Computed values

- orthorhombic WMo2Ge4Si2 (Fmm2): DFT (PBEsol) Debye temperature (elastic) 565.9 K
- monoclinic La8AuZn2 (C2/m): DFT (PBEsol) Debye temperature (elastic) 139.3 K
- tetragonal Ta2MoGa (P4/mmm): DFT (PBEsol) Debye temperature (elastic) 338.4 K
- RbK2I3 (P-3m1): DFT (PBEsol) Debye temperature (elastic) 123.0 K
- orthorhombic Sc2AlP3 (C222): PET-OMAD-S (machine-learned potential) Debye temperature (elastic) 252.1 K
- orthorhombic Zr3Pt4Si4 (Immm): r2SCAN meta-GGA Debye temperature (elastic) 393.8 K
- tetragonal HfTaNb (I4mm): DFT (PBEsol) Debye temperature (elastic) 240.6 K [expt.: HfTaNb (alloy, Im-3m): Debye temperature 189 K (calorimetric, relaxation calorimetry)]
- monoclinic Fe3Co6Ni2Pd4 (Cm): EAM (force field) Debye temperature (elastic) 335.5 K
- orthorhombic ScZr2P (Cmcm): DFT (PBEsol) Debye temperature (elastic) 364.5 K
- monoclinic BaScAgSe3 (P2_1/m): PET-OMat-S+D3(BJ) (machine-learned potential) Debye temperature (elastic) 228.2 K
- SrYAuS3 (P21/m): PET-OMAD-S (machine-learned potential) Debye temperature (elastic) 234.9 K
- LiGe2As3 (Imm2): DFT (PBEsol) Debye temperature (elastic) 255.3 K
- alpha-Nb2C (Pnma): HSE06 hybrid DFT Debye temperature (elastic) 583.2 K [expt.: NbC0.5 (alloy, rhombic): Debye temperature 662 K (calorimetric)]
- MgZn3STe3 (Pm): DFT (PBEsol) Debye temperature (elastic) 229.7 K
- hexagonal SrAgCu (P-6m2): DFT (PBEsol) Debye temperature (elastic) 214.5 K
- In3PAs2 (Imm2): DFT (PBEsol) Debye temperature (elastic) 253.8 K